First-principles data

rhombohedral Al4O11As2 (R32, #155)
functional: r2SCAN+D4
volume per atom: 10 Å³ per atom

cubic Ni3Zr3Sb4 (I-43d, #220)
functional: r2SCAN meta-GGA
volume per atom: 19 Å³ per atom
observed: volume 18.60 Å³/atom (295 K, diffraction)

Cs2SrCdBiAs (Pmc21)
functional: PBE0
volume per atom: 37 Å³ per atom

BaCdGeS4 (Fdd2)
functional: r2SCAN+rVV10
volume per atom: 26 Å³ per atom

trigonal CaSiTeO6 (P-31c, #163)
functional: r2SCAN meta-GGA
volume per atom: 12 Å³ per atom

cubic AuRa2P (Fm-3m, #225)
functional: r2SCAN meta-GGA
volume per atom: 33 Å³ per atom

orthorhombic Fe2BaOS2 (Pmmn, #59)
functional: r2SCAN meta-GGA
volume per atom: 20 Å³ per atom

hexagonal HfSe (P-6m2, #187)
functional: r2SCAN meta-GGA
volume per atom: 19 Å³ per atom